DFT results

Task: estimate the DFT-PBEsol result for Th3P4-type Nd3Te4 (remark: 4f moments left out).
Answer: magnetic moment per atom 0.00 μB per atom

Q: What does BEEF-vdW give for marcasite CrSb2 (remark: in its own antiferromagnetic order)?
A: The magnetic moment per atom is 0.00 μB per atom.
As measured, CrSb2 (I4/mcm) has a saturation moment per atom of 0.4 μB (saturation moment).

Task: estimate the DFT-r2SCAN result for orthorhombic YGa in Cmcm, #63.
Answer: magnetic moment per atom 0.12 μB per atom

Q: What does DFT (LDA) give for rhombohedral BiFeO3 in R3c (remark: in its own antiferromagnetic order)?
A: The magnetic moment per atom is 0.00 μB per atom.
Measurements on BiFeO3 (perovskite) find a saturation moment per atom of 0.01 μB (in a saturating field, 5 K, weak ferromagnetism of canted antiferromagnet, epitaxial film, SQUID magnetometry).

Q: What does BLYP give for CrOCl in Pmmn (remark: it relaxed far from the starting structure; in its own antiferromagnetic order)?
A: The magnetic moment per atom is 0.00 μB per atom.

Q: What does SCAN give for Na2Ti2Sb2O in I4/mmm (remark: in its own antiferromagnetic order)?
A: The magnetic moment per atom is 0.00 μB per atom.

Task: estimate the DFT-HSE06 result for cubic Laves phase GdFe2.
Answer: magnetic moment per atom 1.07 μB per atom
Measurements on it find a saturation moment per atom of 1.12 μB (C15).

Task: estimate the LAK result for tetragonal OsO2 in P4_2/mnm, #136 (remark: in its own antiferromagnetic order).
Answer: magnetic moment per atom 0.00 μB per atom

Q: What does MS2 give for uvarovite (Ca3Cr2Si3O12) (remark: in its own antiferromagnetic order)?
A: The magnetic moment per atom is 0.00 μB per atom.

Task: estimate the PBE+U result for cubic ZnCr2Se4 in Fd-3m, #227.
Answer: magnetic moment per atom 0.86 μB per atom
As measured, it has a saturation moment per atom of 0.82 μB (spinel, in a saturating field, 5 K, magnetometry).

Task: estimate the PBE+D3 result for spessartine (Mn3Al2Si3O12) (remark: D3 may have made this false; in its own antiferromagnetic order).
Answer: magnetic moment per atom 0.00 μB per atom

Task: estimate the optB88-vdW result for cubic perovskite TlMnCl3 (remark: in its own antiferromagnetic order).
Answer: magnetic moment per atom 0.00 μB per atom

Q: What does B3LYP give for tetragonal LaNiO2 in P4/mmm, #123 (remark: in its own antiferromagnetic order)?
A: The magnetic moment per atom is 0.00 μB per atom.

Q: What does optB88-vdW give for trigonal EuZn2P2 in P-3m1, #164?
A: The magnetic moment per atom is 1.40 μB per atom.
Experimentally, EuZn2P2 (P-3m1) has a saturation moment per atom of 1.4 μB (trigonal anti-La2O3 (CaAl2Si2) type, single crystal, in a saturating field, magnetisation versus field).

Task: estimate the B3LYP result for cubic CeIr2 in Fd-3m, #227.
Answer: magnetic moment per atom 0.31 μB per atom

Task: estimate the r2SCAN+rVV10 result for Heusler Cu2NiSn.
Answer: magnetic moment per atom 0.00 μB per atom

Task: estimate the DFT-HSE06 result for Heusler Ni2VSn (remark: in its own antiferromagnetic order).
Answer: magnetic moment per atom 0.00 μB per atom

Task: estimate the RPBE result for C14 NbMn2 (remark: in its own antiferromagnetic order).
Answer: magnetic moment per atom 0.00 μB per atom

Q: What does r2SCAN+D3 give for orthorhombic IrSi?
A: The magnetic moment per atom is 0.00 μB per atom.

Q: What does vdW-DF3-opt2 give for GdRh2Si2 in I4/mmm (remark: in its own antiferromagnetic order)?
A: The magnetic moment per atom is 0.00 μB per atom.

Task: estimate the LAK result for Cs2KMnF6 in Fm-3m.
Answer: magnetic moment per atom 0.40 μB per atom

Q: What does rVV10 give for rhombohedral TiF3 in R-3c, #167?
A: The magnetic moment per atom is 0.25 μB per atom.

Q: What does DFT-PBE give for triclinic La4Cu6MnS10 in P-1, #2 (remark: in its own antiferromagnetic order)?
A: The magnetic moment per atom is 0.00 μB per atom.

Q: What does revPBE give for tetragonal GdAg2 in I4/mmm, #139 (remark: in its own antiferromagnetic order)?
A: The magnetic moment per atom is 0.00 μB per atom.

Task: estimate the BLYP result for CsCl-type HfRh.
Answer: magnetic moment per atom 0.00 μB per atom

Q: What does DFT-PBE give for RuO2 in P42/mnm?
A: The magnetic moment per atom is 0.00 μB per atom.

Task: estimate the B3LYP result for delafossite CuFeO2 in R-3m (remark: in its own antiferromagnetic order).
Answer: magnetic moment per atom 0.00 μB per atom
In experiments on CuFeO2 (R-3m), the saturation moment per atom is 1.25 μB (delafossite, rhombohedral, powder, in a saturating field, 8 K, pulsed-field magnetization).

Q: What does r2SCAN0 give for cubic LaV2Al20 in Fd-3m, #227?
A: The magnetic moment per atom is 0.02 μB per atom.

Q: What does revTPSS give for Ni2TiIn in Fm-3m?
A: The magnetic moment per atom is 0.00 μB per atom.

Task: estimate the MS2 result for hexagonal PbTaSe2 in P-6m2, #187.
Answer: magnetic moment per atom 0.00 μB per atom

Q: What does RPBE give for cubic USi3 in Pm-3m, #221?
A: The magnetic moment per atom is 0.00 μB per atom.

Q: What does rev-vdW-DF2 give for covellite CuS in P63/mmc?
A: The magnetic moment per atom is 0.00 μB per atom.